Simulation summary

1. tetragonal strontium titanate [I4/mcm, #140], titanium-site calcium, 1 of 8 replaced: LDA+U (remark: doubtful: the moment doesn't fit the electron count, so bands are partly filled on this k-mesh) computed largest energy gap near the Fermi level 2.388 eV, computed gap between the highest occupied and lowest unoccupied levels 0.000 eV [experimental value: undoped SrTiO3 (perovskite, I4/mcm): band gap = 3.26 eV (single crystal, 3 K, optical absorption)]
2. Au6MgPd [Fmmm, #69], (110) slab, 9.3 Å thick film: EAM (force field) E_surf 0.87 J/m2
3. GaRuSc [P-62m, #189]: AM05 N(E) within ~0.4 eV of EF 0.554 states/eV per atom
4. As2Au3Ba6Sb [Immm, #71]: DFT-HSE06 bulk elastic modulus 35 GPa
5. CdZn2SSe2 [I-4m2], Br substituting for Se, 1 in 10: DFT-PBEsol computed largest energy gap near the Fermi level 0.955 eV, computed gap between the highest occupied and lowest unoccupied levels 0.000 eV
6. Mo2Nb4W3 [P-3m1, #164]: DFT-PBEsol average volume per atom 16.3 Å^3/atom
7. Co4Ir3Rh [R3m, #160], (11-20) slab, 6.6 Å thick film: DFT-PBEsol N(E) within ~0.2 eV of EF 1.325 states/eV per atom, degree of spin polarisation around EF -26.18 %, maximum spin magnetic moment on a single atom 1.886 μB
8. Al2Cu2Ni [Cm, #8], (010) slab, 5.3 Å thick film: DFT-r2SCAN mean nearest-neighbor separation 2.457 Å, slab thickness between the outermost nuclei 3.515 Å, minimum distance between any two atoms 2.413 Å
9. Ti2SnO6 [P-31m], (10-11) surface, 12.4 Å film: DFT-PBEsol E_surf 0.85 J/m2
10. W3Sn [Pm-3n]: DFT-r2SCAN N(E) within ~0.4 eV of EF 0.500 states/eV per atom
11. LiMoS2 [P-1, #2], neutral molybdenum antisite on the lithium site (site 1 of 2), relative to the pure elements, supercell of 32 atoms: DFT-r2SCAN energy of formation 3.40 eV
12. K2Li2S4Ti [P1, #1]: DFT-PBEsol median ħω of optical transitions 4.703 eV